- MnS2, sheet: PBE+D3(BJ) (remark: not the ground state) lattice constant a 3.285 Å, mean distance to the nearest neighbour 2.322 Å, height between the outermost atoms 2.680 Å
- TiS$_{2}$, 2D form: vdW-DF-cx energy of formation -1.46 eV per atom
- WSeTe, 2D form, 2L, θ = 180°, Se-over-hollow registry: PBE+D3(BJ) computed band gap 0.90 eV
- In2AlGaN2As2 in Pmm2, 1 + 1 superlattice: BLYP volume 20.5 Å³ per atom
- heazlewoodite-type Ni$_{3}$Se$_{2}$: DFT-LDA density of states within about 0.4 eV of the Fermi level 0.442 states/eV per atom
- monoclinic Al$_{2}$AgCuSe$_{4}$ in Pc, No. 7, 2/2 superlattice: PET-MAD-S 1.6 (machine-learned potential) bulk modulus 60 GPa
- In$_{2}$Te$_{3}$, 2D form, bilayer, 0° twist, Te atop In: DFT-LDA density of states within about 0.2 eV of the Fermi level 0.553 states/eV per atom
- orthorhombic GaInPAs in Pmm2, No. 25, 1/1 superlattice: BLYP elastic Debye temperature 296.1 K
- SnO$_{2}$, 2D form, bilayer, parallel stacking, O above subsurface O: PBE+D3(BJ) ionization potential 8.29 eV
- trigonal Cu$_{2}$NiIr in P3m1, No. 156: DFT (PBE) density of states within about 0.4 eV of the Fermi level 0.993 states/eV per atom, spin polarisation near the Fermi level -18.28 %, largest spin moment on one atom 0.531 μB
- orthorhombic MnFeB$_{2}$ in Pmn2$_{1}$, No. 31: RPBE net moment 0.80 μB per atom [experiment: MnFeB2 (alloy, Pnma): saturation moment per atom 0.6816 μB (magnetometry)]
- hexagonal diamond Si in P63/mmc: DFT (PBEsol) density 2.319 g/cm³, mean distance to the nearest neighbour 2.351 Å, lattice constant a 3.830 Å, lattice constant c 6.332 Å, mean distance from Si to its 4 nearest neighbours 2.355 Å [experiment: a = 3.8, c = 6.28 Å (Si(IV), hexagonal hP4, 293 K, metastable phase); Si (phase not stated): density 2.33 g/cm³ (p+ diffused layer)]
- orthorhombic Mg$_{3}$AsP in Cmme, No. 67, 1/1 superlattice: PBE+D3(BJ) (remark: doubtful: it includes the strain energy of another functional's geometry) energy of formation -0.46 eV per atom
- CdHgZn2S4 in P3m1, 2 + 2 superlattice: DFT (PBEsol) volume 22.0 Å³ per atom
- InBPSb in P3m1: DFT-LDA density 5.496 g/cm³, mean distance to the nearest neighbour 2.185 Å, lattice constant a 3.851 Å, lattice constant c 6.550 Å, mean distance from In to its 4 nearest neighbours 2.543 Å
- Pb4C2SiGe in Pm, 2 + 2 superlattice: optB88-vdW density of states within about 0.4 eV of the Fermi level 0.244 states/eV per atom
- PtSSe, 2D form, bilayer, 0° twist, S atop Se: HSE06 hybrid DFT computed band gap 1.54 eV
- monoclinic PdTi$_{2}$ZrSi$_{4}$ in Pm, No. 6: TPSS computed band gap 0.00 eV
- WSe$_{2}$, 2D form, 2L, θ = 180°, Se-over-hollow registry: LDA (VWN) computed band gap 1.32 eV
- Sn2Pb2TeSSe2 in P4/mmm, periodic 3/3 multilayer: PET-OMat-S (machine-learned potential) volume 29.6 Å³ per atom
- tetragonal AuAg in P4/mmm, No. 123, 3/3 superlattice: DFT (PBEsol) density 15.09 g/cm³, mean distance to the nearest neighbour 2.863 Å, lattice constant a 2.883 Å, lattice constant c 12.11 Å, mean distance from Au to its 12 nearest neighbours 2.881 Å, mean distance from Ag to its 12 nearest neighbours 2.866 Å
- WMoSe2TeS in P3m1, 1 + 1 superlattice: GW (G₀W₀@PBE) computed band gap 0.89 eV
- monoclinic Al$_{4}$P$_{2}$AsSb in Cm, No. 8: PET-OMAD-S (machine-learned potential) energy of formation -0.38 eV per atom
- Ga$_{2}$SeS, 2D form, 180°-twisted bilayer, S-on-Se stacking: PBE+D3(BJ) computed smallest direct gap 1.905 eV
- hexagonal GaCu$_{3}$ in P6$_{3}$/mmc, No. 194: DFT (PBE) density of states within about 0.4 eV of the Fermi level 0.312 states/eV per atom
- Bi2S3, sheet, two layers, parallel, S over a deeper S: rev-vdW-DF2 ionization potential 6.27 eV
- rhombohedral MoTeSe in R3m, No. 160: DFT-LDA volume 22.0 Å³ per atom
- monoclinic Ni$_{2}$RuPdGe$_{2}$Si$_{2}$ in Pm, No. 6, 2/2 superlattice: DFT (PBE) density 7.822 g/cm³, mean distance to the nearest neighbour 2.379 Å, lattice constant a 6.223 Å, lattice constant b 3.169 Å, lattice constant c 11.33 Å, β of the conventional cell 90.00 °
- hexagonal TiZrCl$_{2}$F$_{2}$ in P-6m2, No. 187, 1/1 superlattice: DFT (PBEsol) computed band gap 0.00 eV
- MnBi2Te4, sheet, two layers, turned 180°, Te over Bi: PBE+D3(BJ) lattice constant a 4.261 Å, mean distance to the nearest neighbour 2.969 Å, height between the outermost atoms 24.53 Å, spacing of the two layers' centres 13.68 Å
- Bi$_{2}$Te$_{3}$, 2D form, bilayer, 0° twist, Te atop Te: DFT-LDA binding energy of the two layers 0.110 J/m²
- SbTaC2 in P63mc: r2SCAN+D3(BJ) volume 18.4 Å³ per atom